First-principles data

formula & symmetry & case & functional & remark & result & observed \\
\hline
RbTaO3 & Pm-3m & - & r2SCAN meta-GGA & - & net magnetic moment 0.0 μB per atom & - \\
SrNi2Ge2 & I4/mmm & (112) surface, no spin & r2SCAN meta-GGA & - & work function 3.7 eV & - \\
Co2P & Fm-3m & (331) facet, no spin & GGA-PBE & - & work function 4.6 eV & - \\
Th4CuAl7 & R-3m & - & r2SCAN meta-GGA & - & volume 21 Å³ per atom & - \\
TiCuSn & P63mc & interstitial O atom & r2SCAN meta-GGA & - & binding energy of one added O atom 1.91 eV; volume that one added O atom takes up 12.6 Å³ & - \\
pure-silica chabazite (SiO2) & R-3m & neutral missing Si atom & r2SCAN meta-GGA & - & change of the net moment by a vacancy 0.00 μB & - \\
ScRh4Tl4 & R-3m & - & r2SCAN meta-GGA & - & density 12.39 g/cm³; energy above competing phases 67 meV/atom; cohesive energy 4.03 eV/atom; states at Fermi level 0.58 per eV per atom & - \\
monoclinic In2Ge2O7 & - & - & r2SCAN meta-GGA & - & volume 13 Å³ per atom & volume = 12.54 Å³/atom (diffraction) \\
CsCu4TeSe2 & P21/m & - & r2SCAN meta-GGA & - & formation energy -0.4 eV per atom & - \\
PbErBiO4 & P42/m & - & r2SCAN, with faces that a learned potential relaxed and DFT didn't & - & formation energy of a 5 nm particle, from slabs that a learned potential relaxed and DFT didn't -2.100 eV per atom & - \\
RhTeI & P-3m1 & - & r2SCAN+rVV10 & - & net magnetic moment 0.0 μB per atom & - \\
GeTa2Se2 & R3m & - & r2SCAN+rVV10 & - & density 9.99 g/cm³; energy above competing phases 95 meV/atom; cohesive energy 5.83 eV/atom; states at Fermi level 0.47 per eV per atom & - \\
Cu2O containing 10^15 Mg atoms/cm³, grown at 1100 °C and anion richness 0 (0 = anion-poor, 1 = anion-rich) & - & - & our DFT code (r2SCAN) & - & acceptor level 0.145 eV; log10 of the compensating charge per cm³ 17.31 & - \\
SbO(PO4) & C2/c & (110) facet, against: SiC & HSE06, with the vacuum from r2SCAN+rVV10 & - & ionisation energy by HSE06 12.18 eV; electron affinity by HSE06 7.24 eV & - \\
GdB2C2 & P4/mbm & (001) facet & PET-MAD (on structures that it relaxed, not DFT) & - & barrier to splitting gaseous H2 by a learned potential, which relaxed the structures 0.54 eV; barrier to splitting adsorbed H2 by a learned potential, which relaxed the structures 0.83 eV & - \\
ZrTiN2 & R-3m & - & r2SCAN meta-GGA & - & density 6.43 g/cm³; energy above competing phases 52 meV/atom; cohesive energy 6.88 eV/atom; states at Fermi level 0.39 per eV per atom & - \\
Ba5W2O11 & C2/m & - & r2SCAN+rVV10 & - & energy above competing phases 23 meV/atom & - \\
La2Pt2InGe3 & Immm & - & GGA-PBEsol & - & volume 21 Å³ per atom & - \\
ZnTeO4 & P21/c & (011) facet & band alignment in G0W0 (on r2SCAN's bands) & - & ionisation energy by G0W0 at the most stable face 9.04 eV; electron affinity by G0W0 6.19 eV & - \\
VSb2 & I4/mcm & (110) facet & GGA-PBE & - & work function 4.6 eV & - \\
SbOCl & P21/c & - & r2SCAN meta-GGA & - & net magnetic moment 0.0 μB per atom & - \\
Cd-doped InP (1×10¹⁵ cm⁻³) under +0.6% strain & - & - & effective-mass theory with HSE06 parameters & - & rms radius 2.55 nm & - \\
ZnTe, doped with 10^18.02 cm⁻³ Sb, grown at 550 °C with anion share 1 & - & - & VASP (PBEsol) & in holes, at the solubility limit & log10 of the doping limit per cm³ 18.24 & - \\
Si: silicon with 1 In and 2 Si added, in charge state +2, structure f9dcdc & - & - & our DFT code (PBEsol) & - & energy from the start -0.41 eV & - \\
RbOH & Pnma & - & r2SCAN meta-GGA & - & formation energy -1.4 eV per atom & RbOH (P21/m): formation enthalpy = -98.9 kcal/mol, or -1.43 eV/atom (298 K) \\
Rb2NaScF6:Cr³⁺ under a pressure of 7 GPa & - & - & VASP and PySCF (embedded CASSCF) & - & ²E level 2.442 eV; ⁴T2 absorption 1.867 eV; Stokes shift of ⁴T2 0.301 eV; emission energy 1.566 eV & - \\
RbYCu2Sb2 & P-3m1 & (0001) surface & r2SCAN meta-GGA & - & work function 1.1 eV & - \\
Cu6GaAl & P4/mmm & - & r2SCAN meta-GGA & - & density 8.22 g/cm³; energy above competing phases 9 meV/atom; cohesive energy 3.87 eV/atom; states at Fermi level 0.30 per eV per atom & - \\
CrBrCl & Cm & - & r2SCAN+rVV10 & - & exfoliation energy 12.7 meV/Å²; exfoliation energy without the dispersion term 2.1 meV/Å² & - \\
PtSi51 & P1 & (10-1) surface & r2SCAN meta-GGA & - & surface energy 1.6 J/m² & - \\
corundum-type Mg4Ta2O9 & - & - & r2SCAN meta-GGA & - & density 6.20 g/cm³; energy above competing phases -24 meV/atom; cohesive energy 6.32 eV/atom & - \\
RbSrPd4 & F-43m & - & r2SCAN meta-GGA & - & shear modulus 32 GPa; Young's modulus 85 GPa & - \\